Computed values

Sc6WO12 in R-3, +2.4% (0001) biaxial strain, out-of-plane dimension fixed; DSH; calculated energy gap 5.41 eV
Pt2Ta2SSe7 in P3m1; rev-vdW-DF2; average volume per atom 21.9 A^3/atom
CoCu7 in P-6m2; SevenNet-0 (machine-learned potential); G_VRH 28.57 GPa; Young's modulus (Voigt–Reuss–Hill average) 79.28 GPa; single-crystal elastic constant C11 178.2 GPa; single-crystal elastic constant C12 113.0 GPa; single-crystal elastic constant C13 60.35 GPa; single-crystal elastic constant C33 231.2 GPa
LaPd5Al4 in P4/mmm; PET-OMat-S (machine-learned potential); single-crystal elastic constant C44 48.03 GPa; VRH Poisson's ratio 0.354
Fe3CoN4 in P-43m; r2SCAN; lattice parameter a 4.209 Å; theoretical density 6.292 g cm⁻³; mean nearest-neighbour distance 1.818 Å; minimum first-shell coordination distance d_min of Fe 1.814 Å; longest center-to-vertex distance in the Fe coordination polyhedron 1.814 Å
PbSn2Te3 in Immm; r2SCAN+rVV10; average volume per atom 32.6 A^3/atom
Hg2SO4 in P2/c, ε = -2.4% along [010], all other strain components zero; HSE06@PBE; calculated energy gap 3.00 eV
Ga2Te5 in I4/m, +3% [100] uniaxial strain; evGW0@r2SCAN; calculated minimum direct band gap 1.993 eV; vs measured: Ga2Te5 (I4/m): smallest direct gap = 1.36 eV (film, optical absorption corrected for scattering)
Sr12Si3GeO4 in Pm, +3% [001] uniaxial strain; PBEsol; average volume per atom 25.4 A^3/atom
Ta4Mo in I4/m; PBEsol; calculated energy gap 0.00 eV
TiRuNi2Ge2 in P4mm; PET-OMat-S (machine-learned potential); average volume per atom 13.7 A^3/atom
RhNi5Cu4 in P4/mmm; r2SCAN; magnetic moment per atom 0.31 μ_B/atom
C12H16CdN2S8 in C2/m, +1.6% biaxial strain in the (010) plane, other dimensions held; rVV10; ΔE vs. the undeformed cell 0.882 meV per atom; ⟨σ∥⟩ (tension positive) 0.597 GPa
NaHgPS4 in I-4; HSE06; calculated minimum direct band gap 3.593 eV; hole eff. mass (directional harmonic avg.) 1.504 m0
Cr3FeS4 in I-42m, constrained to the Cu3FeS4 lattice; r2SCAN; magnetic moment per atom 1.66 μ_B/atom
Sc3Cu2Si4 in C2/m; PBEsol; average volume per atom 15.6 A^3/atom